Computed values

At the DFT-r2SCAN level, AlB2-type HfB2 shows a phonon-limited basal-plane resistivity at room temperature of 4.688 micro-ohm cm, a c-axis ρ_e-ph at room temperature of 5.698 micro-ohm cm, a λ_e-ph of 0.134 and a mean free path l_e of conduction electrons at room temperature of 45.80 nm. As measured, it has a resistivity of 9 μΩ cm (hexagonal) and a resistivity of 10 μΩ cm.
According to DFT-PBEsol, LaPd2Ga (R-3m) (on the lattice of LaPd2Sn) has a phonon-limited basal-plane resistivity at room temperature of 19.16 micro-ohm cm, a c-axis ρ_e-ph at room temperature of 63.36 micro-ohm cm, a λ_e-ph of 0.558 and a mean free path l_e of conduction electrons at room temperature of 5.192 nm.
At the DFT-PBEsol level, BaCu2InS4 (I-42m) (remark: doubtful) shows a phonon-limited basal-plane resistivity at room temperature of 116.9 micro-ohm cm, a c-axis ρ_e-ph at room temperature of 647.9 micro-ohm cm, a λ_e-ph of 0.727 and a mean free path l_e of conduction electrons at room temperature of 2.411 nm.
According to DFT-r2SCAN, BaRuIrAs2 (I-4m2) has a phonon-limited basal-plane resistivity at room temperature of 37.26 micro-ohm cm, a c-axis ρ_e-ph at room temperature of 92.29 micro-ohm cm, a λ_e-ph of 0.422 and a mean free path l_e of conduction electrons at room temperature of 5.015 nm.
According to DFT-PBEsol, Y4CNO2 (I4/mmm) (on the lattice of Sc4CNO2) has a phonon-limited basal-plane resistivity at room temperature of 12.02 micro-ohm cm, a c-axis ρ_e-ph at room temperature of 14.71 micro-ohm cm, a λ_e-ph of 0.302 and a mean free path l_e of conduction electrons at room temperature of 14.85 nm.
At the DFT-r2SCAN level, LaCu4Zn2 (I4/mmm) shows a phonon-limited basal-plane resistivity at room temperature of 21.29 micro-ohm cm, a c-axis ρ_e-ph at room temperature of 16.50 micro-ohm cm, a λ_e-ph of 0.419 and a mean free path l_e of conduction electrons at room temperature of 6.866 nm.
At the DFT-PBEsol level, CsCl-type RuAl (-3.6% uniaxial strain along [001], other dimensions held) shows a phonon-limited basal-plane resistivity at room temperature of 5.946 micro-ohm cm, a c-axis ρ_e-ph at room temperature of 5.686 micro-ohm cm, a λ_e-ph of 0.344 and a mean free path l_e of conduction electrons at room temperature of 9.894 nm. In experiments on unstrained RuAl (Pm-3m), the resistivity is 14.3 μΩ cm (polycrystal, 300 K, van der Pauw).
According to DFT-r2SCAN, ScTaAg (P4/nmm) has a phonon-limited basal-plane resistivity at room temperature of 22.30 micro-ohm cm, a c-axis ρ_e-ph at room temperature of 21.60 micro-ohm cm, a λ_e-ph of 0.225 and a mean free path l_e of conduction electrons at room temperature of 9.998 nm.
According to DFT-r2SCAN, BaSrPt (I4mm) has a phonon-limited basal-plane resistivity at room temperature of 68.99 micro-ohm cm, a c-axis ρ_e-ph at room temperature of 42.62 micro-ohm cm, a λ_e-ph of 0.373 and a mean free path l_e of conduction electrons at room temperature of 9.287 nm.
According to DFT-r2SCAN, Y3In (P4/mmm) has a phonon-limited basal-plane resistivity at room temperature of 78.46 micro-ohm cm, a c-axis ρ_e-ph at room temperature of 108.9 micro-ohm cm, a λ_e-ph of 0.584 and a mean free path l_e of conduction electrons at room temperature of 2.561 nm.
At the DFT-r2SCAN level, MoAs (P-6m2) (-1% uniaxial strain along [0001]) shows a phonon-limited basal-plane resistivity at room temperature of 15.81 micro-ohm cm, a c-axis ρ_e-ph at room temperature of 11.80 micro-ohm cm, a λ_e-ph of 0.258 and a mean free path l_e of conduction electrons at room temperature of 9.199 nm.
At the DFT-PBEsol level, Sc3GeTe2 (P-3m1) (on the lattice of Y3GeTe2) shows a phonon-limited basal-plane resistivity at room temperature of 54.08 micro-ohm cm, a c-axis ρ_e-ph at room temperature of 57.50 micro-ohm cm, a λ_e-ph of 0.351 and a mean free path l_e of conduction electrons at room temperature of 4.453 nm.
At the DFT-PBEsol level, W3Mo5 (P-4m2) (on the lattice of Ta3Mo5) shows a phonon-limited basal-plane resistivity at room temperature of 7.565 micro-ohm cm, a c-axis ρ_e-ph at room temperature of 7.569 micro-ohm cm, a λ_e-ph of 0.368 and a mean free path l_e of conduction electrons at room temperature of 11.54 nm.
According to DFT-r2SCAN, Zr4Au (I4/mmm) has a phonon-limited basal-plane resistivity at room temperature of 64.12 micro-ohm cm, a c-axis ρ_e-ph at room temperature of 90.70 micro-ohm cm, a λ_e-ph of 0.714 and a mean free path l_e of conduction electrons at room temperature of 2.949 nm.
According to DFT-r2SCAN, V4AuCuC2 (P-6m2) has a phonon-limited basal-plane resistivity at room temperature of 39.76 micro-ohm cm, a c-axis ρ_e-ph at room temperature of 28.83 micro-ohm cm, a λ_e-ph of 0.575 and a mean free path l_e of conduction electrons at room temperature of 3.532 nm.
According to DFT-r2SCAN, Lu4CS3 (I4/mmm) (on the lattice of Sc4CS3) has a phonon-limited basal-plane resistivity at room temperature of 13.51 micro-ohm cm, a c-axis ρ_e-ph at room temperature of 18.18 micro-ohm cm, a λ_e-ph of 0.353 and a mean free path l_e of conduction electrons at room temperature of 10.07 nm.
According to DFT-r2SCAN, Zr2TiZn (P4_2/mmc) (on the lattice of Zr2TiAu) has a phonon-limited basal-plane resistivity at room temperature of 52.57 micro-ohm cm, a c-axis ρ_e-ph at room temperature of 65.17 micro-ohm cm, a λ_e-ph of 0.590 and a mean free path l_e of conduction electrons at room temperature of 3.517 nm.
According to DFT-PBEsol, CuZrGe (I4/mmm) (on the lattice of CuTiGe) has a phonon-limited basal-plane resistivity at room temperature of 9.132 micro-ohm cm, a c-axis ρ_e-ph at room temperature of 10.25 micro-ohm cm, a λ_e-ph of 0.151 and a mean free path l_e of conduction electrons at room temperature of 18.20 nm.
At the DFT-PBEsol level, BaZn2Si (R-3m) (on the lattice of BaCu2Si) shows a phonon-limited basal-plane resistivity at room temperature of 31.30 micro-ohm cm, a c-axis ρ_e-ph at room temperature of 39.93 micro-ohm cm, a λ_e-ph of 0.723 and a mean free path l_e of conduction electrons at room temperature of 4.343 nm.
According to DFT-r2SCAN, Ti4RhCu (P4/mmm) has a phonon-limited basal-plane resistivity at room temperature of 18.26 micro-ohm cm, a c-axis ρ_e-ph at room temperature of 51.86 micro-ohm cm, a λ_e-ph of 0.230 and a mean free path l_e of conduction electrons at room temperature of 8.384 nm.
At the DFT-r2SCAN level, VTa3 (P4/mmm) shows a phonon-limited basal-plane resistivity at room temperature of 19.97 micro-ohm cm, a c-axis ρ_e-ph at room temperature of 19.86 micro-ohm cm, a λ_e-ph of 1.201 and a mean free path l_e of conduction electrons at room temperature of 2.396 nm.
At the DFT-PBEsol level, Ru2Pt (P-62m) (on the lattice of Ru2Ni) shows a phonon-limited basal-plane resistivity at room temperature of 15.18 micro-ohm cm, a c-axis ρ_e-ph at room temperature of 11.67 micro-ohm cm, a λ_e-ph of 0.494 and a mean free path l_e of conduction electrons at room temperature of 4.871 nm.
At the DFT-r2SCAN level, Pt2CdAl (P4/mmm) (on the lattice of Pt2CdZn) shows a phonon-limited basal-plane resistivity at room temperature of 6.292 micro-ohm cm, a c-axis ρ_e-ph at room temperature of 4.921 micro-ohm cm, a λ_e-ph of 0.243 and a mean free path l_e of conduction electrons at room temperature of 27.79 nm.
According to DFT-PBEsol, 211 MAX phase Ti2AlC has a phonon-limited basal-plane resistivity at room temperature of 8.359 micro-ohm cm, a c-axis ρ_e-ph at room temperature of 34.02 micro-ohm cm, a λ_e-ph of 0.151 and a mean free path l_e of conduction electrons at room temperature of 15.94 nm. Measurements on Ti2AlC (P63/mmc) find a resistivity of 39 μΩ cm (300 K) and a resistivity of 36 μΩ cm (295 K).
At the DFT-r2SCAN level, BaNiGa2 (R-3m) shows a phonon-limited basal-plane resistivity at room temperature of 29.59 micro-ohm cm, a c-axis ρ_e-ph at room temperature of 123.8 micro-ohm cm, a λ_e-ph of 0.924 and a mean free path l_e of conduction electrons at room temperature of 3.846 nm.
According to DFT-PBEsol, Cu3Al (P6_3/mmc) has a phonon-limited basal-plane resistivity at room temperature of 4.969 micro-ohm cm, a c-axis ρ_e-ph at room temperature of 3.348 micro-ohm cm, a λ_e-ph of 0.257 and a mean free path l_e of conduction electrons at room temperature of 19.64 nm.
According to DFT-r2SCAN, ZrAgCu (P-6m2) has a phonon-limited basal-plane resistivity at room temperature of 38.18 micro-ohm cm, a c-axis ρ_e-ph at room temperature of 25.16 micro-ohm cm, a λ_e-ph of 0.676 and a mean free path l_e of conduction electrons at room temperature of 3.758 nm.
According to DFT-r2SCAN, VMoN (P4/nmm) has a phonon-limited basal-plane resistivity at room temperature of 59.60 micro-ohm cm, a c-axis ρ_e-ph at room temperature of 102.7 micro-ohm cm, a λ_e-ph of 0.901 and a mean free path l_e of conduction electrons at room temperature of 2.197 nm.
At the DFT-r2SCAN level, MgTaPd6 (P4/mmm) shows a phonon-limited basal-plane resistivity at room temperature of 11.06 micro-ohm cm, a c-axis ρ_e-ph at room temperature of 28.09 micro-ohm cm, a λ_e-ph of 0.183 and a mean free path l_e of conduction electrons at room temperature of 22.10 nm.
At the DFT-r2SCAN level, BaSrCu2Zn2 (P-3m1) shows a phonon-limited basal-plane resistivity at room temperature of 15.20 micro-ohm cm, a c-axis ρ_e-ph at room temperature of 41.67 micro-ohm cm, a λ_e-ph of 0.321 and a mean free path l_e of conduction electrons at room temperature of 9.839 nm.
At the DFT-PBEsol level, Zr3Ti3Ge2P (P-62m) (remark: doubtful) shows a phonon-limited basal-plane resistivity at room temperature of 114.0 micro-ohm cm, a c-axis ρ_e-ph at room temperature of 19.32 micro-ohm cm, a λ_e-ph of 0.145 and a mean free path l_e of conduction electrons at room temperature of 9.308 nm.
According to DFT-r2SCAN, Ta2V3C2N3 (P-6m2) has a phonon-limited basal-plane resistivity at room temperature of 40.11 micro-ohm cm, a c-axis ρ_e-ph at room temperature of 414.1 micro-ohm cm, a λ_e-ph of 0.654 and a mean free path l_e of conduction electrons at room temperature of 2.783 nm.